crystal & symmetry & method & estimated photon energy of 5d → 4f emission from trivalent cerium [eV] \\
\hline
monocalcium aluminate & P2₁/m & an estimate of Ce³⁺'s light (PBEsol ΔSCF and a learned potential's force constants, scaled to measurement) & 3.04 \\